DFT results

With DFT (r2SCAN), we obtain for rhombohedral Sn₃Se₄ (space group R3̄m) (remark: doubtful: it includes the strain energy of another functional's geometry) a formation energy of -0.39 eV atom⁻¹.

With optPBE-vdW, we obtain for a (010)-oriented orthorhombic LaPTe surface (space group Pnma) (8.0 Å thick) (remark: doubtful: it includes the strain energy of another functional's geometry) a surface energy of 0.80 J/m2.

Calculations on a (101̄0)-oriented trigonal Ba₃FeSb₂O₆ surface (space group P3̄m1) (10.0 Å thick) with vdW-DF (remark: not the ground state) yield a workfunction of 2.60 eV.

Calculations on Hf substituting for Ti in ZrTiSi2O8 (space group Cm) (1 in 4) with PBEsol+DMFT yield a maximum dynamically screened moment of a d shell in the paramagnetic state of 0.043 Bohr magnetons and a maximum instantaneous local moment of a d shell of 1.177 Bohr magnetons.

With PET-MAD-S 1.6 (machine-learned potential), we obtain for a 2D sheet of rhombohedral VSn₂S₆ (space group R3̄) (1L) (remark: doubtful: it includes the strain energy of another functional's geometry) a formation energy of -0.60 eV atom⁻¹.

With DFT (LDA), we obtain for a (010)-oriented monoclinic MgCdSeTe surface (space group Cc) (13.2 Å thick) (remark: doubtful: it includes the strain energy of another functional's geometry) a surface energy of 0.40 J/m2.

Calculations on a neutral In self-interstitial in trigonal La₉In₃C₂ (space group P3̄m1) (supercell size: 28 atoms) with r2SCAN+SOC yield an electronic DOS in a window of about ±0.4 eV centered on the Fermi energy of 0.752 states/eV per atom.

Calculations on a neutral O vacancy (next to 1 H) in Li3HTeO4 (space group P21/m) (36-atom cell, from the pure elements) with r2SCAN+D3(BJ) yield a ΔEf of 4.23 eV.

Calculations on orthorhombic Ca₂TeF₂ (space group Fmmm) with rSCAN yield a calculated bandgap of 1.99 eV.

Calculations on a neutral Ti vacancy (7-fold site) in rhombohedral Ti₄Ir₂Co (space group R3̄m) (supercell size: 28 atoms) with DFT (r2SCAN) yield an electronic DOS in a window of about ±0.4 eV centered on the Fermi energy of 0.697 states/eV per atom, a spin polarization near the Fermi level of 15.56 % and a maximum local spin moment of 1.422 Bohr magnetons.

Calculations on a neutral Se vacancy (next to 1 Cd, 2 Mg and 1 Zn) in monoclinic Mg₂CdZnSe₄ (space group Cm) (32-atom simulation cell, with respect to the elemental phases) with DFT (LDA) (remark: doubtful: it includes the strain energy of another functional's geometry) yield a ΔEf of 3.50 eV.

Calculations on hexagonal CrFeAs (space group P6̄2m) with hybrid DFT (HSE06) (remark: not the ground state) yield an electronic DOS in a window of about ±0.4 eV centered on the Fermi energy of 0.242 states/eV per atom, a spin polarization near the Fermi level of -18.06 % and a maximum local spin moment of 3.177 Bohr magnetons. In the lab, it shows an ordered moment of 0.89 μB (single crystal, for Cr, 2.5 K, single-crystal neutron diffraction).

With DFT-PBEsol, we obtain for a neutral Ni-on-As antisite in NiSbAs (space group Pmn21) (24-atom cell) an electronic DOS in a window of about ±0.4 eV centered on the Fermi energy of 0.457 states/eV per atom.

With SevenNet-0 (machine-learned potential), we obtain for a (110)-oriented cubic Cs₂MnCl₆ surface (space group Fm3̄m) (10.7 Å thick) a surface energy of 0.10 J/m2.

Calculations on orthorhombic Ni₅Au (space group Cmmm) with AM05 yield an electronic DOS in a window of about ±0.4 eV centered on the Fermi energy of 1.551 states/eV per atom, a spin polarization near the Fermi level of -60.12 % and a maximum local spin moment of 0.567 Bohr magnetons.

Calculations on a (100)-oriented monoclinic Sc₅NO₅ surface (space group C2/m) (9.4 Å thick) with SevenNet-0 (machine-learned potential) yield a surface energy of 1.70 J/m2.

Calculations on Se substituting for At in K2LaO6At (space group Fm-3m) (1 in 4) with TASK yield a total spin moment per cell of 1 Bohr magnetons and a maximum local spin moment of 0.151 Bohr magnetons.

With PBEsol+DMFT, we obtain for tetragonal FeAu₃Al₂ (space group P4/mmm) a calculated bandgap of 0.00 eV.

Calculations on a substitutional Sc impurity at the Y site in monoclinic LaY₂Ir₇Cu₂ (space group C2/m) (site fraction 1/6) with BEEF-vdW (remark: doubtful: it includes the strain energy of another functional's geometry) yield a substitution energy E_sub of 0.32 eV.

With hybrid DFT (HSE06), we obtain for the (101) surface of MgSc5Ni4 (space group P4/mmm) (12.4 Å film) a workfunction of 3.75 eV.

Calculations on a (101̄0)-oriented rhombohedral PtNi₃ surface (space group R3̄m) (6.8 Å thick) with DFT (LDA) yield a calculated bandgap of 0.00 eV.

With hybrid DFT (HSE06), we obtain for rhombohedral ordered AlP₀.₄Sb₀.₆ (space group R3m) a cell volume per atom of 25.6 Å^3/atom.

Calculations on a neutral Mo vacancy in tetragonal Zr₂MoSi₂ (space group P4/mbm) (supercell size: 30 atoms) with MS-PBEl yield an electronic DOS in a window of about ±0.4 eV centered on the Fermi energy of 0.412 states/eV per atom.

Calculations on a (101)-oriented tetragonal V₈Cr surface (space group I4/mmm) (11.1 Å thick) with hybrid DFT (HSE06) yield a calculated bandgap of 0.00 eV.

With hybrid DFT (HSE06), we obtain for a substitutional Hg impurity at the Al site (5-fold site) in orthorhombic Ca₂Au₄AgAl₃ (space group C222) (site fraction 1/9) a substitution energy E_sub of 0.74 eV.

Calculations on orthorhombic YCoSn (space group Pnma) with EV93 yield an electronic DOS in a window of about ±0.4 eV centered on the Fermi energy of 0.748 states/eV per atom.

With DD-RSH-CAM, we obtain for a substitutional S impurity at the Se site (site 2 of 3) in triclinic Tl₂GeSe₃ (space group P1̄) (site fraction 1/18) a calculated maximum bandgap in the neighbourhood of the Fermi energy of 1.871 eV and a calculated occupied-unoccupied gap of 1.871 eV. Measurements on undoped Tl2GeSe3 (triclinic, P-1) find a band gap of 1.7 eV.

Calculations on a substitutional I impurity at the Te site in tetragonal MgPd₅Te (space group P4/mmm) (site fraction 1/4) with hybrid DFT (HSE06) yield a substitution energy E_sub of 1.54 eV.

Calculations on a neutral Ir vacancy (site 1 of 2) in tetragonal Ti₄MoIr₃ (space group I4/mmm) (32-atom simulation cell, with respect to the elemental phases) with DFT-PBEsol yield a ΔEf of 3.73 eV.

Calculations on neutral Bi on the Sn site in tetragonal In₉Sn₂Bi (space group P4/mmm) (24-atom simulation cell, with respect to the elemental phases) with PET-MAD-S 1.6 (machine-learned potential) yield a ΔEf of -0.08 eV.

With DFT (r2SCAN), we obtain for a neutral U self-interstitial in AuCu3-type uranium trialuminide (supercell size: 32 atoms) an electronic DOS in a window of about ±0.4 eV centered on the Fermi energy of 0.710 states/eV per atom, a spin polarization near the Fermi level of 1.94 %, a total spin moment per cell of 1.473 Bohr magnetons and a maximum local spin moment of 2.458 Bohr magnetons.

With DFT (r2SCAN), we obtain for the (11-20) surface of La2NiTiO6 (space group R-3) (8.3 Å film) (remark: not the ground state) a calculated bandgap of 1.74 eV.